Computed values

## CaCl2-type CaBr2 (Pnnm), temperature: 300
r2SCAN+rVV10 results
τ_4ph⁻¹/τ_tot⁻¹ for heat-carrying modes (r2SCAN-BTE, T = 300 K): 23 %
MFP below which phonons contribute 50% of κ_lat at 300 K (r²SCAN, BTE): 7.0 nm

## Chevrel-phase Mo6Se8Y
DFT (r2SCAN) results
net spin moment: 0.0 μB per atom

## hexagonal AsCuF2Sr2 (P63/mmc)
hybrid DFT (HSE06) results
theoretical band gap: 1.1 eV

## hexagonal LuNiZn4 (P-6m2)
DFT (r2SCAN) results
heat of formation: -0.3 eV per atom

## tetragonal CaPt2Si2 (I4/mmm)
DFT (r2SCAN) results
crystal density: 9.27 g cm⁻³
energy above the convex hull of competing phases: 52 meV atom⁻¹
atomization energy per atom: 5.52 eV per atom
DOS at E_F: 0.47 per eV per atom

## NaZnNb3O9 (Cc)
DFT (r2SCAN) results
net spin moment: 0.0 μB per atom

## cubic barium aluminum niobate (Ba2AlNbO6) (Fm-3m), temperature: 600, doping: 21
r2SCAN's bands with HSE06's correction to the gap (with spin-orbit coupling) results
theoretical band gap (+) or band overlap (−) with spin–orbit coupling: 4.46 eV

## trigonal BrH3Ra2 (P-3m1)
DFT (r2SCAN) results
net spin moment: 0.0 μB per atom

## tetragonal FeLiNi2O4 (P4/mmm)
r2SCAN+U results
heat of formation: -1.5 eV per atom

## tetragonal Al2LiN4Ta (I-4)
DFT (r2SCAN) results
heat of formation: -1.3 eV per atom

## trigonal Bi2Sn2Te5 (P-3m1)
HSE06 with spin-orbit coupling results
energy gap E_g from HSE06 with spin-orbit interaction: 0.10 eV
E_inv (HSE06, negative for inverted bands): -0.24 eV
topological gap (HSE06): 0.10 eV

## cubic Ru2SbSc (Fm-3m)
DFT (r2SCAN) results
heat of formation: -0.7 eV per atom

## trigonal CaMg2P2 (P-3m1), P vacancy defect (Vac_P)
r2SCAN+rVV10, against HSE06's band edges results
defect acceptor level above the valence band edge: 2.08 eV
depth ΔE of the deepest defect level from the closer of E_c and E_v: 0.22 eV

## tetragonal ClLuO3Zr (P4/nmm)
optB86b-vdW results
mean atomic volume: 14 A^3/atom

## rhombohedral I2NaO6Rb (R3)
DFT (r2SCAN) results
mean atomic volume: 18 A^3/atom

## Ba2NdBiO6 (C2/m)
DFT (r2SCAN) results
heat of formation: -2.6 eV per atom

## orthorhombic ILuS (Pmmn)
r2SCAN+D4 results
remark: without LO-TO splitting
highest-frequency Γ mode without LO–TO splitting: 328 cm-1

## monoclinic lead orthosilicate (Pb2SiO4) (Cm)
DFT (r2SCAN) results
high-frequency dielectric constant ε_∞ (r2SCAN): 3.47

## Cd(OH)Br (P63mc)
at 0 K, r2SCAN results
maximum r_ij^S: 8.31 pm/V
maximum n³r (clamped): 56.5 pm/V
max. n³r^S/ε (ε parallel to the field): 8.73 pm/V

## monoclinic double perovskite HoO6SbSr2
DFT (r2SCAN) results
shear modulus of elasticity: 81 GPa
elastic modulus: 205 GPa

## tetragonal H5K2Pd (I4/mmm)
r2SCAN+rVV10 results
net spin moment: 0.0 μB per atom

## hexagonal Mo3P5 (P-6m2)
DFT-PBEsol results
mean linear thermal expansion coefficient at 300 K (full QHA, PBEsol): 4.6 10⁻⁶/K
PBEsol thermal expansion mode cancellation ratio −α_neg/α_pos at 300 K: 0.0 %

## tetragonal CuNa5OTe2 (P4mm)
DFT (r2SCAN) results
net spin moment: 0.0 μB per atom

## monoclinic Al4Ga2O9 (C2/c), temperature: 300, bands: hse06, carriers: holes, doping: 19
derived from HSE06 and from r2SCAN's bands fitted to HSE06's (with spin-orbit coupling) results
theoretical E_g (with SOC): 6.40 eV

## tetragonal La2LuSn (P4/mmm)
DFT (r2SCAN) results
heat of formation: -0.5 eV per atom

## delafossite silver aluminate (R-3m)
hybrid DFT (HSE06) results
theoretical band gap: 2.8 eV
experiment: band gap 3.2 eV (3-layer polytype, powder, diffuse reflectance)

## monoclinic Br4CaHg (C2/m)
r2SCAN+rVV10 results
DOS effective mass of electrons m_de: 0.38 m_0
minimum directional electron effective mass: 0.32 m_0
heaviest principal electron mass: 0.54 m_0
energy separation to the next conduction band at the CBM: 3.14 eV
hole density-of-states effective mass: 6.19 m_0
hole effective mass in the lightest direction: 1.48 m_0

## BaPtSb (P-6m2)
r2SCAN+rVV10, for the best-conducting or the mean polarisation results
interband onset energy (interband ε₂ = 1, best-conducting or average polarisation): 0.40 eV

## orthorhombic BaLi4N2 (Pmmm)
DFT (r2SCAN) results
heat of formation: -0.5 eV per atom

## Au2SO4 (Ccce)
hybrid DFT (HSE06) results
theoretical min. direct gap: 2.43 eV

## orthorhombic BeBrI (Pmm2)
rev-vdW-DF2 results
net spin moment: 0.0 μB per atom

## CaGeO2(OH)2 (Fdd2)
DFT (r2SCAN) results
high-frequency dielectric constant ε_∞ (r2SCAN): 2.96